First-principles data

DFT (PBEsol) predicts that the BaFe2PAs(1 0 0) surface [I4mm, No. 107] (3.8 Å thick film) (remark: doubtful) has an electron affinity of 4.17 eV. optB88-vdW gives CuAu3Ag2Sn2 [Pn-3m, No. 224] (remark: doubtful: it includes the strain energy of another functional's geometry) a mixing energy relative to Cu2AgSn and Au2AgSn in the Fm-3m structure of 22.76 meV atom⁻¹. DFT (PBEsol) gives an atomically thin sheet of rhombohedral MoS2 (1 ML) a VBM depth below vacuum of 6.02 eV. As measured, MoS2 (2H monolayer, P63/mmc) has an ionisation energy of 6.02 eV (monolayer, UPS). PET-OMAD-S (machine-learned potential) predicts that the zinc-blende AlAs(1 1 0) surface [F-43m, No. 216] (10.0 Å thick film) has a surface energy of 0.78 J m-2. DFT (LDA) predicts that an atomically thin sheet of 2H beta-GaSe (thickness of 4 layers) has an energy of cleavage of 0.14 J m-2. DFT (PBEsol) gives a copper atom occupying a silver lattice site (Cu_Ag) in AgAl [R-3m, No. 166] (1 out of 16) a unit-cell parameter a of 2.909 Å, a unit cell dimension c of 13.11 Å, an average distance from the dopant site to its 12 nearest neighbors of 2.786 Å and a relative change in mean atomic volume of -1.037 %. r2SCAN+rVV10 predicts that the SnGe3(11-20) surface [R3m, No. 160] (6.3 Å thick hydrogen-passivated film) has a theoretical band gap of 1.30 eV. PET-OMAD-S (machine-learned potential) predicts that a neutral Al-on-Ga antisite in Nb6AlGa [Pm-3] (32-atom cell, from the pure elements) has an E_f of 0.12 eV.